SrFeCr$_{2}$O$_{8}$ (P$\bar{3}$m1), -1% uniaxial strain along [11-20] by r²SCAN => lattice constant a 5.413 Å, lattice constant c 6.770 Å, density 3.658 g/cm³, mean distance to the nearest neighbour 1.755 Å, shortest distance from O to its first shell of neighbours 1.622 Å, longest distance from O to its first shell of neighbours 1.664 Å
elemental phosphorus (R$\bar{3}$m) by HSE06+D3 => lattice constant a 8.402 Å, lattice constant c 11.17 Å, density 1.807 g/cm³, mean distance to the nearest neighbour 2.177 Å, shortest distance from P to its first shell of neighbours 2.177 Å, longest distance from P to its first shell of neighbours 2.178 Å; vs observed: P (yellow (white) phosphorus, I-43m): density = 1.82 g/cm³ (293 K)
CoPtPdSi3 (P4mm), at 10 GPa by r²SCAN => lattice constant a 2.847 Å, lattice constant c 9.102 Å, density 10.01 g/cm³, mean distance to the nearest neighbour 2.482 Å, shortest distance from Co to its first shell of neighbours 2.367 Å, longest distance from Co to its first shell of neighbours 2.378 Å
Sc4TiNi5 (P4/mmm) by r²SCAN => lattice constant a 3.102 Å, lattice constant c 15.79 Å, density 5.695 g/cm³, mean distance to the nearest neighbour 2.668 Å
ruthenium tetraoxide (C2/c), -1% biaxial strain in the (001) plane by r2SCAN+D3(BJ) => lattice constant a 9.052 Å, lattice constant b 4.264 Å, lattice constant c 8.297 Å, density 3.824 g/cm³, mean distance to the nearest neighbour 1.688 Å, shortest distance from O to its first shell of neighbours 1.688 Å; vs observed: unstrained RuO4 (monoclinic, C2/c): density = 3.29 g/cm³ (298 K)
bcc germanium by r²SCAN => lattice constant a 3.346 Å, density 6.438 g/cm³, mean distance to the nearest neighbour 2.898 Å; vs observed: Ge (α, Fd-3m): density = 5.32 g/cm³
SiSSe (P2$_{1}$/c) by HSE06+D3 => lattice constant a 6.761 Å, lattice constant b 7.841 Å, lattice constant c 6.182 Å, density 2.946 g/cm³, mean distance to the nearest neighbour 2.175 Å, β of the conventional cell 106.8 °; vs observed: SiSSe (phase not stated): density = 2.67 g/cm³ (orthorhombic, shock-synthesised, X-ray density)
Cu3AsS3Se (Cm), -1.5% biaxial strain in the (010) plane by r²SCAN => lattice constant a 7.458 Å, lattice constant b 7.605 Å, lattice constant c 6.406 Å, density 4.931 g/cm³, mean distance to the nearest neighbour 2.266 Å, shortest distance from S to its first shell of neighbours 2.247 Å
Ruddlesden-Popper Sr2TiO4 (I4/mmm), +3% uniaxial strain along [110] by PBEsol => lattice constant a 3.922 Å, lattice constant c 12.43 Å, density 4.991 g/cm³, mean distance to the nearest neighbour 2.103 Å, shortest distance from Sr to its first shell of neighbours 2.450 Å, longest distance from Sr to its first shell of neighbours 2.828 Å; vs observed: unstrained Sr2TiO4 (I4/mmm): a = 3.885, c = 12.59 Å (powder diffraction), density = 4.7 g/cm³
Pd$_{3}$NiAu$_{2}$ (P4/mmm), spins ferromagnetic by PBEsol => lattice constant a 2.797 Å, lattice constant c 11.25 Å, density 14.56 g/cm³, mean distance to the nearest neighbour 2.673 Å
Nb3Ir (Pm-3n), +0.5% uniaxial strain along [111] by r²SCAN => lattice constant a 5.150 Å, density 11.45 g/cm³, mean distance to the nearest neighbour 2.649 Å, shortest distance from Ir to its first shell of neighbours 2.873 Å, longest distance from Ir to its first shell of neighbours 2.885 Å, mean transverse strain -0.167 %; vs observed: unstrained Nb3Ir (Cr3Si type (A15), Pm-3n): a = 5.136 Å; unstrained Nb3Ir (Pm-3n): density = 11.52 g/cm³
GaAlBAs$_{3}$ (Cm) by HSE06 => lattice constant a 12.63 Å, lattice constant b 3.766 Å, lattice constant c 5.451 Å, density 4.716 g/cm³, mean distance to the nearest neighbour 2.213 Å, β of the conventional cell 115.5 °